Computed values

C15 ScCo2 was studied in AM05, where its cell volume per atom equals 12.7 A^3/atom. Measurements on ScCo2 (Fd-3m) find a volume of 13.63 Å³/atom (diffraction). goslarite (ZnSO4·7H2O) was studied in r2SCANh, where its theoretical direct band gap equals 6.53 eV. Cd4As2Br3 [Pa-3] (lattice parameters and atomic positions from r2SCAN+rVV10) was studied in G₀W₀@r2SCAN, plus r2SCAN's shift by spin-orbit coupling, where its theoretical direct band gap equals 2.12 eV. MoOCl2 [C2/m] was studied in hybrid DFT (HSE06), where its formation energy from the elements equals -1.35 eV atom⁻¹. In experiments on it, the formation enthalpy is -126 kcal/mol (298 K). Within r2SCAN+rVV10, Lu [P63/mmc] is found to have a spin magnetic moment of Lu of 0.32 μB. PbFe12O19 [P63/mmc] was studied in revPBE+D3 (remark: D3 may have made this false), where its spin magnetic moment of Fe equals 3.58 μB and its spin magnetic moment of O equals 0.40 μB. ZnTa2O6 [P42/mnm] was studied in hybrid DFT (HSE06), where its theoretical direct band gap equals 4.51 eV. When ZnTa2O6 (Pbcn) is measured, the band gap is 4.36 eV. Within vdW-DF2, rhombohedral BiFeO3 [R3c] is found to have a spin magnetic moment of Fe of 3.48 μB. Experiment gives it an ordered moment of 3.8 μB (for Fe, approximate). Pb5S2I6 [C2/m] was studied in DFT (PBE), where its formation energy from the elements equals -0.61 eV atom⁻¹. Tl4Nb2S11 [P-1] was studied in PBE+D3 (remark: D3 may have made this false), where its formation energy from the elements equals -0.57 eV atom⁻¹. Within DFT (r2SCAN), BaAg2SnS4 [I222] is found to have a cell volume per atom of 25.6 A^3/atom. In experiments on it, the volume is 24.78 Å³/atom (diffraction). Within rev-vdW-DF2, FeCr2O4 [Fd-3m] is found to have a bulk modulus B0 of 186 GPa. As measured, FeCr2O4 (Fd-3m) has a bulk modulus of 203.7 GPa (298 K, adiabatic). Within r2SCAN0, Pd2MnSn [Fm-3m] is found to have a cell volume per atom of 16.4 A^3/atom. Experiment gives it a volume of 16.25 Å³/atom (diffraction). spinel HgIn2S4 (single point on the r2SCAN geometry) was studied in DD-r2SCANH with spin-orbit coupling, where its theoretical band gap Eg equals 1.65 eV. As measured, it has a band gap of 2.0 eV (spinel, 300 K, direct, optical). Within revPBE, YCl3 [C2/m] (remark: it relaxed far from the starting structure) is found to have a formation energy from the elements of -2.30 eV atom⁻¹. Experiment gives it a formation enthalpy of -1000 kJ/mol (single crystal, 298 K). Within DFT (r2SCAN), xenotime TbPO4 is found to have a frequency of the highest optical mode at Γ with LO–TO splitting of 1183 cm-1. NaLuS2 [R-3m] was studied in optB86b-vdW, where its formation energy from the elements equals -1.93 eV atom⁻¹. Within revTPSS, L12 ScAl3 [Pm-3m] is found to have a G_iso of 77.0 GPa, a Young's modulus (isotropic average) of 181 GPa, an isotropic Poisson ratio ν of 0.176, a C11 of 192 GPa, a C12 of 43.9 GPa and a C13 of 43.9 GPa. Measurements on ScAl3 (Pm-3m) find a shear modulus of 68.4 GPa (polycrystal, ultrasonic pulse echo), a Young's modulus of 164.2 GPa (polycrystal, ultrasonic pulse echo) and a Poisson's ratio of 0.201. Within BEEF-vdW, CsCl-type ScPd is found to have a cell volume per atom of 18.4 A^3/atom. In the lab, it shows a volume of 17.69 Å³/atom (diffraction). Tl3CuNb2Se12 [P21/c] was studied in AM05 (remark: it relaxed far from the starting structure), where its a-axis length equals 9.778 Å, its b-axis lattice constant equals 13.630 Å, its c-axis length equals 17.045 Å and its β equals 119.28 deg. Ni3TeO6 [R3] was studied in B3LYP, where its ΘD equals 543 K. Within DFT (PBEsol), CePt [Cmcm] is found to have a formation energy from the elements of -0.97 eV atom⁻¹. Experimentally, CePt (Cmcm) has a formation enthalpy of -207.6 kJ/mol (298 K, high temperature calorimetry). paraelectric SbSI [Pnma] was studied in HSEsol (remark: of the electrons alone, at long wavelengths), where its refractive index n equals 2.98 and its birefringence magnitude equals 0.905. Experimentally, SbSI (phase not stated) has a refractive index of 3.8 (single crystal, greatest principal value, typical value). PtS [P42/mmc] was studied in revTPSS, where its formation energy from the elements equals -0.24 eV atom⁻¹. In experiments on it, the formation enthalpy is -81.6 kJ/mol (cooperite). Within optB88-vdW, γ-Si3N4 [Fd-3m] is found to have a formation energy from the elements of -1.06 eV atom⁻¹. When Si3N4 (Fd-3m) is measured, the formation enthalpy is -776 kJ/mol (powder, oxide melt drop solution calorimetry). Tl4PbTe3 [I4/mcm] (lattice parameters and atomic positions from r2SCAN+rVV10) was studied in B3LYP, where its theoretical band gap Eg equals 0.91 eV. Experiment gives it a band gap of 0.19 eV (tetragonal, single crystal, ellipsometry / UV-vis diffuse reflectance). Within B3LYP, Y3Fe5O12 garnet (remark: of the electrons alone, at long wavelengths) is found to have a refractive index n of 2.20 and a birefringence magnitude of 0.000. Experiment gives it a refractive index of 2.22 (single crystal, at 1153 nm). CsCl-type TiFe was studied in DFT (PBE), where its formation energy from the elements equals -0.43 eV atom⁻¹. When TiFe (Pm-3m) is measured, the formation enthalpy is -45 kJ/mol (298 K, solution calorimetry in liquid Al). Within optB88-vdW, TmPt2 [Fd-3m] (remark: 4f moments left out) is found to have a net magnetic moment μ of 0.00 μB/atom. mixed-valence perovskite CsAuCl3 (lattice parameters and atomic positions from r2SCAN+rVV10) was studied in DD-RSH-CAM with spin-orbit coupling, where its theoretical direct band gap equals 1.24 eV. xenotime ErPO4 was studied in BLYP, where its formation energy from the elements equals -3.07 eV atom⁻¹. Measurements on ErPO4 (I41/amd) find a formation enthalpy of -1985 kJ/mol (powder, 298 K, oxide-melt drop solution calorimetry). BaGa2Ge2O8 [P21/c] was studied in B3LYP, where its theoretical direct band gap equals 5.43 eV.